{"formula": "ceria (CeO₂)", "sg": "Fm-3m, #225", "case": "(111) facet, 9.3 Å thick film", "experiment": "CeO2 (Fm-3m): ionisation energy 7.55 eV (film, (111) face, photoelectron spectroscopy)", "xc": "HSE", "ionization energy [eV]": 7.23}
{"formula": "monoclinic ZnGeN₂ (010)", "sg": "P2₁/c, #14", "case": "12.7 Å thick film", "xc": "GGA-PBEsol", "ionization energy [eV]": 5.91}
{"formula": "rhombohedral ordered Ga₀.₂Al₀.₈Sb (11-20)", "sg": "R3m, #160", "case": "8.7 Å thick film", "xc": "HSE", "ionization energy [eV]": 5.20}
{"formula": "rhombohedral Bi₂S₃", "sg": "R-3m, #166", "case": "two-dimensional structure, layer number N = 1", "xc": "r2SCAN+rVV10", "ionization energy [eV]": 6.65}
{"formula": "monoclinic NbLaBa₂O₆ (010)", "sg": "C2/m, #12", "case": "12.3 Å thick film", "xc": "GGA-PBEsol", "ionization energy [eV]": 4.71}
{"formula": "rhombohedral ordered Hg₀.₅Mg₀.₅Se₀.₅Te₀.₅ (11-20)", "sg": "R3m, #160", "case": "9.0 Å thick film", "xc": "r2SCAN+D4", "ionization energy [eV]": 5.76}
{"formula": "Si2GeSn", "sg": "P3m1", "case": "(11-20) surface, 6.2 Å film, hydrogen-capped", "xc": "GGA-PBEsol", "ionization energy [eV]": 5.04}
{"formula": "monoclinic NaOH", "sg": "P21/m", "case": "(010) surface, 8.4 Å film", "xc": "GGA-PBEsol", "ionization energy [eV]": 4.23}
{"formula": "rhombohedral perovskite AlBiO₃ (11-20)", "case": "10.8 Å thick film", "xc": "HSE06@PBE", "ionization energy [eV]": 6.68}
{"formula": "ordered chalcopyrite SnZnP₂ (110)", "case": "4.0 Å thick film", "experiment": "SnZnP2 (I-42d): ionisation energy 5.2 eV", "xc": "GGA-PBEsol", "ionization energy [eV]": 5.39}
{"formula": "monoclinic ZrHf₂S₃Se₃", "sg": "Cm, #8", "case": "two-dimensional structure, layer number N = 1", "xc": "vdW-DF-C09", "remark": "doubtful", "ionization energy [eV]": 5.78}
{"formula": "phenacite-type Ge₃N₄ (0001)", "case": "7.7 Å thick film", "xc": "HSE06@PBE", "ionization energy [eV]": 6.80}
{"formula": "monoclinic HSnPO₃", "sg": "Cc, #9", "case": "two-dimensional structure, layer count 2", "xc": "DFT-LDA", "ionization energy [eV]": 6.01}
{"formula": "LiAsSe2", "sg": "Cc", "case": "(010) surface, 5.4 Å film", "xc": "GGA-PBE", "ionization energy [eV]": 5.21}
{"formula": "BP", "case": "(110) film, about 11 Å thick, with N for the outermost P", "xc": "vdW-DF-C09", "ionization energy [eV]": 5.10}
{"formula": "WS₂", "case": "neutral W_S center in a sheet, 36-atom supercell", "xc": "DFT-LDA", "remark": "doubtful", "ionization energy [eV]": 4.86}